Calculated properties

Formula & Space group & System & measured & Functional & Remark & Result \\
\hline
C40 VSi2 & P6_422 & - & a = 4.562 Å (hexagonal) & r²SCAN & - & a 4.534 Å; unit-cell parameter c 6.330 Å \\
KBH4 & P42/nmc & - & - & LDA & - & theoretical energy gap 5.41 eV \\
LiInS2 & Pna21 & - & - & r2SCAN0 & - & enthalpy of formation -1.21 eV/atom \\
mixed-valence perovskite AuCsBr3 & - & - & - & PBEsol & - & V/N 33.0 Å3/atom \\
chalcopyrite CdGeAs2 & I-42d & - & shear modulus 28 GPa, Young's modulus 76.2 GPa, Poisson's ratio 0.32, C11 98 GPa (single crystal), C12 59.6 GPa (chalcopyrite, single crystal, 290 K, ultrasonic wave velocity), C13 59.6 GPa (single crystal) & vdW-DF3-opt2 & - & isotropic shear modulus 27.2 GPa; E_iso 70.2 GPa; polycrystalline Poisson's ratio ν 0.291; elastic constant C11 82.6 GPa; elastic constant C12 43.1 GPa; elastic constant C13 44.7 GPa \\
orthorhombic KV2O13I3 & Ima2 & - & - & PBE+D3 & - & theoretical energy gap 1.48 eV \\
K3SmGa3B12S12I & P6322 & - & optical gap 2.35 eV (diffuse reflectance) & HSEsol & 4f levels left out & theoretical energy gap 3.40 eV \\
hexagonal Cs3As & P6_3cm & based on the r²SCAN-rVV10 crystal structure & - & HSE06 & - & theoretical minimum direct band gap 0.71 eV \\
hydroxyl topaz (Al2SiO6H2) & Pnma & - & - & rev-vdW-DF2 & - & a 9.015 Å; b lattice parameter 8.575 Å; unit-cell parameter c 4.687 Å \\
antimonselite (Sb2Se3) & - & based on the r²SCAN-rVV10 crystal structure & smallest direct gap 1.17 eV (orthorhombic, 298 K) & G₀W₀@r2SCAN, plus r2SCAN's shift by spin-orbit coupling & - & theoretical minimum direct band gap 1.39 eV \\
CuSe3Br & Pmna & - & volume 24.80 Å³/atom (diffraction) & BEEF-vdW & - & V/N 28.5 Å3/atom \\
NiO & Fm-3m & - & formation enthalpy -240 kJ/mol (cubic, 298 K) & HSE06+D3 & D3 may have made this false & enthalpy of formation -1.49 eV/atom \\